DFT results

## InGaB6N4P4 in Cm
DFT (r2SCAN) results
mean atomic volume: 11.7 Å³ per atom

## Li2CO3 in P2_1/m
DFT (PBEsol) results
mean atomic volume: 10.2 Å³ per atom
expt.: Li2CO3 (C2/c): volume 9.74 Å³/atom (diffraction)

## In5AlAsNSb4 in Pm
PET-OMAD-S (machine-learned potential) results
mean atomic volume: 28.7 Å³ per atom

## InGa2Al3As6 in Cm
PBE+D4 results
mean atomic volume: 23.8 Å³ per atom

## rocksalt CaSe in Fm-3m
DFT (LDA) results
mean atomic volume: 24.4 Å³ per atom

## rocksalt RbH
DFT (PBE) results
mean atomic volume: 27.9 Å³ per atom
expt.: volume 27.50 Å³/atom (diffraction)

## Ta2NbSi6 in C222
DFT (PBE) results
mean atomic volume: 14.7 Å³ per atom

## Ga3AsP2 in Cmc2_1
DFT (PBEsol) results
mean atomic volume: 20.9 Å³ per atom

## ordered W0.6Mo0.4 in Fmmm
PET-OMat-S (machine-learned potential) results
mean atomic volume: 16.0 Å³ per atom

## Sc2Ti2O7 in C2/m
PBE+U results
mean atomic volume: 13.4 Å³ per atom

## In2Ga4AsN5 in Cm
PBE+D3 results
mean atomic volume: 14.8 Å³ per atom

## 2H-TaS2 in P6_3/mmc
PBE+D3(BJ) results
mean atomic volume: 18.5 Å³ per atom
expt.: volume 19.18 Å³/atom (diffraction)

## Pd in Fm-3m
rev-vdW-DF2 results
mean atomic volume: 15.0 Å³ per atom
expt.: volume 14.75 Å³/atom (diffraction)

## Ti4MoWNi2Si8 in Cm
DFT (PBEsol) results
mean atomic volume: 13.9 Å³ per atom

## ordered Si0.25Ge0.75O2 in P1
MACE-MPA-0 (machine-learned potential) results
mean atomic volume: 19.2 Å³ per atom

## dhcp Al
DFT (PBEsol) results
mean atomic volume: 16.2 Å³ per atom
expt.: Al (Fm-3m): volume 16.60 Å³/atom (diffraction)